Simulation summary

When Sn2Pb3Si3 (Amm2) (-1.5% biaxial strain in the (001) plane) is calculated with DFT (r2SCAN), the volume per atom is 30.8 Å3/atom.
When RbCaSbI₆ (P312, No. 149) is calculated with PET-MAD-S 1.6 (machine-learned potential), the volume per atom is 49.5 Å3/atom.
We ran r²SCAN+rVV10 on Sr4Ru2CoNiSi4 (Aem2) and found that its volume per atom is 23.7 Å3/atom.
In the lab, unstrained WCo3 (P63/mmc) shows a volume of 11.69 Å³/atom (diffraction). When χ-WCo₃ (ε_biax = -0.8% in the (101̄0) plane) is calculated with PET-OMat-S (machine-learned potential), the volume per atom is 11.4 Å3/atom.